HSE06 hybrid DFT run on lead(II) sulfide (PbS) (space group #194) finished: calculated energy gap = 0.30 eV; vs expt.: PbS (Fm-3m): band gap = 0.41 eV (powder, diffuse reflectance)
r2SCAN+rVV10 run on Li2InGaO4 (space group Pc) finished: calculated energy gap = 2.85 eV
r2SCAN+D4 run on bismuth monobromide (BiBr) (space group #12) finished: highest Bi-209 NQR transition frequency = 264.6 MHz
a calculation of effective masses (r2SCAN on HSE06+D3's structure, without spin-orbit coupling) run on Bi2S2ICl (space group Pmm2) finished: m_h* along the lightest direction = 0.67 m₀, hole effective mass in the heaviest direction = 0.73 m₀, separation ΔE between the top valence band and the next lower band at the hole band edge = 0.62 eV, smallest splitting between the lowest and next conduction bands near the conduction band minimum = 0.00 eV, closest approach in energy of the top valence band to the next lower band around the VBM = 0.51 eV
r2SCAN+rVV10 run on molybdenum diselenide (MoSe2) (space group #58) finished: calculated density = 7.35 g/cm³, formation energy ΔE_cp relative to the most competing phases = 318 meV per atom, cohesion energy = 4.24 eV per atom, electronic density of states at the Fermi level N(E_F) = 0.35 per eV per atom; vs expt.: MoSe2 (P63/mmc): density = 6.9 g/cm³, cohesive energy = 4.55 eV per atom (heats of formation)
r2SCAN meta-GGA run on Zr3As2Se (space group #71) finished: net magnetization = 0.00 μB/atom
DFT (PBEsol) run on YPt2 (space group Fd-3m) finished: E_form = -1.10 eV per atom
derived from a sum over the Fermi surface (r2SCAN on LDA's structure, without spin-orbit coupling) run on TaNbTe4 (space group P2/m) finished: plasma frequency averaged over directions in the layer plane = 4.41 eV